First-principles data

Formula & Symmetry & Case & experiment & Functional & Remark & Result \\
\hline
HfZr₃V₄Ge₄ & I4mm & - & - & rev-vdW-DF2 & - & N(E) within ~0.4 eV of EF 0.506 states/eV per atom \\
Ca₂La₄PdPt₅ & I4/mmm & - & - & r2SCAN meta-GGA & - & N(E) within ~0.4 eV of EF 0.502 states/eV per atom; maximum zone-centre vibrational frequency of the computational cell 209.2 1/cm; alloy formation enthalpy from the P4/mmm parent compounds CaLa₂Pd₃ and CaLa₂Pt₃ -4.032 meV/atom \\
WV4 & P-1 & - & - & HSE12s & - & N(E) within ~0.4 eV of EF 0.967 states/eV per atom \\
Cu4Sn2S2Te3Se & P1 & - & - & DFT-LDA & - & N(E) within ~0.4 eV of EF 0.318 states/eV per atom \\
Ca₂CuAuZn₄Sn₂ & Amm2 & - & - & DFT (PBEsol) & - & N(E) within ~0.4 eV of EF 0.407 states/eV per atom; G_VRH 19.56 GPa; modulus of elasticity (Hill average) 53.56 GPa; maximum zone-centre vibrational frequency of the computational cell 236.9 1/cm; alloy formation enthalpy from the I4mm parent compounds CaAuZn₂Sn and CaCuZn₂Sn -3.281 meV/atom; Poisson's ratio from the Hill-averaged bulk and shear moduli 0.369 \\
B3AlN3As & Pm & - & - & r2SCAN-L & - & N(E) within ~0.4 eV of EF 0.149 states/eV per atom \\
orthorhombic nickel germanide & - & - & - & WC & - & N(E) within ~0.4 eV of EF 0.332 states/eV per atom \\
Y₃LuAg₂O₄ & Amm2 & - & - & r2SCAN-L & - & N(E) within ~0.4 eV of EF 0.194 states/eV per atom \\
Ba3AlO5 & I4/mcm & - & - & DFT (PBEsol) & - & N(E) within ~0.4 eV of EF 0.792 states/eV per atom; G_VRH 37.97 GPa; modulus of elasticity (Hill average) 98.05 GPa; stiffness matrix element C11 117.7 GPa; stiffness matrix element C12 45.81 GPa; stiffness matrix element C13 60.61 GPa \\
Y₂ZrScP₂ & Immm & - & - & DFT-LDA & - & N(E) within ~0.4 eV of EF 0.949 states/eV per atom \\
TaVIr₂O₈ & Immm & -1% equibiaxial strain in (001) & - & optB88-vdW & - & N(E) within ~0.4 eV of EF 0.384 states/eV per atom; spin polarisation near the Fermi level 28.34 %; largest local spin magnetic moment μ_spin 1.019 Bohr magnetons \\
Ti3RhMn2 & P4/mmm & - & - & DFT-LDA & - & N(E) within ~0.4 eV of EF 0.755 states/eV per atom; largest local spin magnetic moment μ_spin 0.000 Bohr magnetons \\
La3Y3Zn3AlTl2 & Imm2 & - & - & HISS+SOC & - & N(E) within ~0.4 eV of EF 0.541 states/eV per atom \\
Ta2NbRh9 & P-3m1 & - & - & DFT (PBEsol) & - & N(E) within ~0.4 eV of EF 0.589 states/eV per atom; G_VRH 171.1 GPa; modulus of elasticity (Hill average) 429.1 GPa; stiffness matrix element C11 542.7 GPa; stiffness matrix element C12 178.2 GPa; stiffness matrix element C13 152.1 GPa \\
PbGe₉Si₂ & P3m1 & - & - & HLE17 & - & N(E) within ~0.4 eV of EF 0.110 states/eV per atom \\
In3AlN2Sb2 & Cm & - & - & DFT (PBEsol) & - & N(E) within ~0.4 eV of EF 0.219 states/eV per atom; maximum zone-centre vibrational frequency of the computational cell 672.2 1/cm \\
eta-manganese(II) nitride & I4/mmm & uniaxially strained by -0.8% along [001] & unstrained Mn3N2 (I4/mmm): ordered moment = 3.4 μB (for Mn, 11 K, neutron powder diffraction) & r2SCAN meta-GGA & - & N(E) within ~0.4 eV of EF 0.307 states/eV per atom; maximum zone-centre vibrational frequency of the computational cell 656.9 1/cm; largest local spin magnetic moment μ_spin 3.525 Bohr magnetons \\
NbSnPt₂Se₈ & P2/m & - & - & optB88-vdW & - & N(E) within ~0.4 eV of EF 0.330 states/eV per atom \\
AgGeSb & P2₁3 & - & - & HSE06 hybrid DFT & doubtful: this method may have relaxed the cell to another structure than the given one & N(E) within ~0.4 eV of EF 0.388 states/eV per atom \\
ZrSn₃Te₈ & R3̄m & - & - & r2SCAN+rVV10 & - & N(E) within ~0.4 eV of EF 0.531 states/eV per atom \\
SnGe₁₃ & I4̄m2 & - & - & DFT (PBEsol) & - & N(E) within ~0.4 eV of EF 0.062 states/eV per atom; G_VRH 43.03 GPa; modulus of elasticity (Hill average) 105.6 GPa; stiffness matrix element C11 125.7 GPa; stiffness matrix element C12 25.01 GPa; stiffness matrix element C13 42.91 GPa \\
Ti₈Mo₂NiPt & I4/mmm & - & - & vdW-DF3-opt2 & - & N(E) within ~0.4 eV of EF 1.289 states/eV per atom \\
BaMnFeP₂ & I4̄m2 & - & - & DFT (PBEsol) & doubtful & N(E) within ~0.4 eV of EF 0.846 states/eV per atom; spin polarisation near the Fermi level -35.09 % \\
VAu & P2/m & - & - & HSE06 hybrid DFT & doubtful: the cells may differ in a second way, such as a distortion that only some of them made, so their differences needn't come from the stated change & N(E) within ~0.4 eV of EF 0.592 states/eV per atom; maximum zone-centre vibrational frequency of the computational cell 257.4 1/cm \\
La2PdPtIn2Ga4 & C222 & - & - & DFT (PBEsol) & - & N(E) within ~0.4 eV of EF 0.469 states/eV per atom; G_VRH 42.93 GPa; modulus of elasticity (Hill average) 112.1 GPa; maximum zone-centre vibrational frequency of the computational cell 245.3 1/cm; alloy formation enthalpy from the I4̄m2 parent compounds LaPdInGa₂ and LaPtInGa₂ -0.711 meV/atom; Poisson's ratio from the Hill-averaged bulk and shear moduli 0.305 \\
Ta₄C₂Se₂TeS & Cm & - & - & r2SCAN+D3(BJ) & - & N(E) within ~0.4 eV of EF 0.204 states/eV per atom; maximum zone-centre vibrational frequency of the computational cell 629.8 1/cm; alloy formation enthalpy from the P3m1 parent compounds Ta₂CSeTe and Ta₂CSeS 0.853 meV/atom \\
Zr₃TaV₄Ge₄ & I4mm & - & - & HISS & - & N(E) within ~0.4 eV of EF 0.276 states/eV per atom \\
Y2Mn2IrRuGe4 & C222 & - & - & DFT (PBEsol) & - & N(E) within ~0.4 eV of EF 0.574 states/eV per atom; spin polarisation near the Fermi level -20.76 %; G_VRH 67.05 GPa; modulus of elasticity (Hill average) 173.7 GPa; maximum zone-centre vibrational frequency of the computational cell 303.8 1/cm; largest local spin magnetic moment μ_spin 2.746 Bohr magnetons \\
SrCa₃Ag₆Ga₂ & R3m & - & - & N12 & - & N(E) within ~0.4 eV of EF 0.498 states/eV per atom \\
Sr₃FeCu₂O₆ & C2/m & at the lattice parameters of Ca₃FeCu₂O₆ & - & DFT (PBEsol) & - & N(E) within ~0.4 eV of EF 0.197 states/eV per atom; spin polarisation near the Fermi level -36.54 %; largest local spin magnetic moment μ_spin 2.446 Bohr magnetons \\
Ca₂CdCuGa₆ & C222 & - & - & vdW-DF3-opt2 & - & N(E) within ~0.4 eV of EF 0.290 states/eV per atom \\
Sc₄TiVNi₆ & C2/m & - & - & r2SCAN+rVV10 & - & N(E) within ~0.4 eV of EF 0.736 states/eV per atom \\